* TiSiO4 [Cmmm, #65], +3% biaxial strain parallel to (001): PBEsol cell volume per atom 9.5 A^3/atom
* GePb2C3 [P3m1, #156]: LDA (remark: doubtful: it includes the strain energy of another functional's geometry) ΔEf 1.39 eV/atom
* CdCu3S3Se [Amm2, #38]: PBE mass density 4.910 g cm⁻³, mean NN distance 2.326 Å, unit-cell parameter a 3.814 Å, unit-cell edge length b 7.732 Å, unit cell dimension c 10.97 Å, average Cu-site bond length (4 nearest neighbors) 2.316 Å
* Al6PAs3Sb2 [Cm, #8], external pressure of 8 GPa: HSE06@PBE calculated minimum direct energy gap 1.530 eV
* Mg2H2SiO5 [Imm2, #44]: TPSS hole eff. mass (directional harmonic avg.) 6.512 m_0
* Rb5PBr2 [P4/mmm]: PBE+D3(BJ) calculated minimum direct energy gap 0.596 eV
* ScInAl2Se6 [R3, #146]: PBE0 calculated minimum direct energy gap 2.843 eV
* Co3NiSi8 [C2/m, #12], biaxially strained by +3% in the (100) plane, cell otherwise fixed: RPBE density of states within about 0.4 eV of the Fermi energy 0.297 states/eV per atom
* In2GaNAs2 [P3m1, #156]: PBEsol lowest optical phonon frequency at Γ (imaginary shown as negative) 35.86 cm-1
* PbSnO2, 2D form, +3.2% in-plane biaxial strain: PBE0@PBE EA 1.79 eV
* RuNi2Cu2 [I4/mmm, #139]: PET-OMat-S (machine-learned potential) stiffness matrix element C44 99.39 GPa, polycrystalline Poisson's ratio ν (Hill average) 0.343, speed of sound (longitudinal, polycrystalline) 5.343 km/s, vt (polycrystal) 2.610 km/s, Debye temperature (elastic) 382.4 K
* HFeSe2 [Cmcm, #63]: PBEsol net magnetic moment μ 0.15 μ_B/atom
* Al2AsPO8 [I-4, #82]: HSE06@PBE calculated minimum direct energy gap 6.674 eV
* IrCo2Pt [C2/m, #12], +1% biaxial strain parallel to (001): PBE density of states within about 0.2 eV of the Fermi energy 1.163 states/eV per atom, Fermi velocity averaged over the Fermi surface 3.238 10⁵ m/s, spin polarization near EF -39.30 %, highest spin moment of any atom 1.897 μ_B
* rutile GeO2, +0.5% biaxial strain parallel to (001): PBE strain perpendicular to the (001) plane -0.297 %
* layered perovskite Sr2RuO4 [I4/mmm, #139], -3% biaxial strain parallel to (001): PBEsol strain perpendicular to the (001) plane 1.703 %
* InGa2BAs4 [P3m1, #156]: PET-OMat-S (machine-learned potential) lowest optical phonon frequency at Γ (imaginary shown as negative) 11.06 cm-1
* antifluorite Mg2Sn [Fm-3m], +3% shear strain between [001] and [110]: optB88-vdW (remark: doubtful: differences from other cells or methods may come from unequal k-meshes, smearings or other settings) E_strained − E_unstrained 2.839 meV per atom
* NaLiSiH6 [F-43m, #216], +1% [111] uniaxial strain: PET-OMAD-S (machine-learned potential) (remark: without LO-TO splitting) ω_max(Γ) 1859 cm-1
* Ruddlesden-Popper Sr2SnO4 [I4/mmm, #139], -0.75% biaxial strain parallel to (001): rigid-ion Morse (force field) cell volume per atom 14.9 A^3/atom
* high quartz (SiO2), +1.6% biaxial strain parallel to (0001): PBEsol (remark: without LO-TO splitting) ω_max(Γ) 1162 cm-1 [observed: unstrained SiO2 (rutile (stishovite), P42/mnm): highest zone-centre phonon = 967 cm⁻¹ (Raman scattering)]
* HfTi4Se10 [P-3m1, #164], +0.75% biaxial strain parallel to (0001): PBE+D3(BJ) strain perpendicular to the (0001) plane -0.351 %
* K4ZnCSe [R3m], -1% biaxial strain in the (0001) plane: PBE (remark: doubtful) density of states within about 0.2 eV of the Fermi energy 0.078 states/eV per atom
* VWN2 [Pmm2]: PBE cell volume per atom 9.5 A^3/atom